First-principles data

rhombohedral TaWMoN3 (R3), (0001)-plane biaxial strain: +3% by r2SCAN -> volume 11 Å³ per atom
trigonal Hg3STe2 (P3m1) by PBEsol -> volume 31 Å³ per atom
orthorhombic ZnSnSe2 (Imma) by rev-vdW-DF2 -> volume 27 Å³ per atom
rhombohedral GeGa2Te4 (R-3m), (0001)-plane biaxial strain: +1.6% by LDA -> volume 26 Å³ per atom
Nb5Ge3 (I4/mcm), -4.5% biaxial strain in the (110) plane by CHGNet 0.3.0 (machine-learned potential) -> volume 17 Å³ per atom
Bi-IV (Cmce), (100)-plane biaxial strain: -1.5% by PET-OMat-S (machine-learned potential) -> volume 32 Å³ per atom [measured: unstrained Bi (R-3m): volume = 34.99 Å³/atom (4 K, diffraction)]
hexagonal NaBeAs (P63/mmc) by r2SCAN -> volume 19 Å³ per atom [measured: volume = 18.85 Å³/atom (diffraction)]
cubic LiPd2Cd (Fm-3m) by PET-MAD-S 1.6 (machine-learned potential) -> volume 15 Å³ per atom
cubic K2CuBiBr6 (Fm-3m) by PET-MAD-S 1.6 (machine-learned potential) -> volume 33 Å³ per atom
Sc6InSnC2 (Fm-3m), +1% uniaxial strain along [110] by MACE-MPA-0 (machine-learned potential) -> volume 19 Å³ per atom
tetragonal Sr2PbTi3O9 (P4/mmm), under 4 GPa pressure by r2SCAN -> volume 12 Å³ per atom
tetragonal Zn3S2Se (I-4m2), (001)-plane biaxial strain: -1.5% by PBEsol -> volume 20 Å³ per atom
monoclinic CuSn3 (C2/m), under 2 GPa pressure by PBEsol -> volume 22 Å³ per atom
tetragonal MnFeCo (I4mm) by MACE-MPA-0 (machine-learned potential) -> volume 11 Å³ per atom
trigonal Co2NiCu2 (P3m1), -1.5% uniaxial strain parallel to [0001] by PET-OMat-S (machine-learned potential) -> volume 11 Å³ per atom
hexagonal HfCo6Ge3Si3 (P-6m2) by PET-OMat-S (machine-learned potential) -> volume 13 Å³ per atom
La2PbS4 (I-42d), -2.4% biaxial strain in the (110) plane by PBEsol -> volume 23 Å³ per atom
rhombohedral ordered In0.75Ga0.25P0.5As0.5 (R3m) by PBE -> volume 27 Å³ per atom
LiVF4 (I41/a), spins ferromagnetic by revPBE -> volume 12 Å³ per atom
cubic CdS (F-43m) by PBEsol+U -> volume 25 Å³ per atom [measured: volume = 24.81 Å³/atom (diffraction)]
RuPt (R-3m), +0.5% biaxial strain in the (0001) plane by PET-MAD-S 1.6 (machine-learned potential) -> volume 14 Å³ per atom
rhombohedral ordered ZnS0.6Se0.4 (R3m), (10-10)-plane biaxial strain: +1.5% by Stillinger-Weber (force field) -> volume 21 Å³ per atom
rhombohedral Co3NiGeSi3 (R3), (0001)-plane biaxial strain: -1% by PET-OMat-S (machine-learned potential) -> volume 11 Å³ per atom
CSi7 (Amm2) by PBE -> volume 18 Å³ per atom
monoclinic Ta2O5 (C2/m) by PET-OMat-S (machine-learned potential) -> volume 19 Å³ per atom [measured: Ta2O5 (Pmmm): volume = 12.73 Å³/atom (diffraction)]
cubic perovskite BaTiO3, +2% uniaxial strain parallel to [111] by PBEsol -> volume 13 Å³ per atom [measured: unstrained BaTiO3 (Pm-3m): volume = 13.61 Å³/atom (diffraction)]
monoclinic ordered Hf0.25Ti0.75Si (P21/m), P21/m chemical order, 30% hetero-pairs by LDA -> volume 15 Å³ per atom
orthorhombic HfTaGeO6 (Imm2), under 5 GPa pressure by r2SCAN -> volume 10 Å³ per atom
SnGeO4 (Pmn21) by PBEsol -> volume 11 Å³ per atom
trigonal ScGe2SbS5 (P3m1) by LDA -> volume 20 Å³ per atom
cubic Rb2MoCl6 (Fm-3m) by PBEsol -> volume 27 Å³ per atom
monoclinic ordered In0.25Ga0.75As (Cm) by revPBE -> volume 26 Å³ per atom